formula; space group; case; theory; remark; result; expt.
cubic Pr3Pt3Sb4; I-43d, No. 220; -; r2SCAN; 4f moments left out; net magnetic moment μ 0.00 μB/atom; -
monoclinic W4MoCrZn6Al12; Pm, No. 6; -; r2SCAN+rVV10; -; bulk modulus B0 162 GPa; -
ilmenite sodium niobium oxide; -; -; r2SCAN; -; "EST (electron) 0.74 eV; electron polaron level depth (E_CBM − ε_pol) 1.98 eV; E_CBM − E_level for an electron self-trapped on niobium 1.98 eV"; -
tetragonal RuIn2Sn; P42/mnm, No. 136; (111)-oriented surface; RPBE; -; "RPBE adsorption energy of H -0.33 eV; RPBE adsorption energy of S -0.80 eV; hydrogen adsorption energy minus sulfur adsorption energy calculated with the RPBE functional 0.46 eV"; -
Y5SiTe4; C2/m; (31-2) surface; RPBE; -; RPBE adsorption energy of N -0.88 eV; -
rhombohedral Ba2CaB6O12; R-3, No. 148; -; HSE06; -; "calculated min. direct gap 7.17 eV; calculated energy gap including spin-orbit interaction 6.83 eV"; optical gap = 6.97 eV (single crystal, UV transmission cutoff)
rhombohedral CaSc2Se4; R-3m, No. 166; (0001)-oriented surface; r2SCAN+rVV10; -; valence band maximum below the vacuum level 6.95 eV; -
trigonal PbGeTeO6; P312, No. 149; -; r2SCAN+rVV10; -; formation energy from the elements -1.50 eV atom⁻¹; -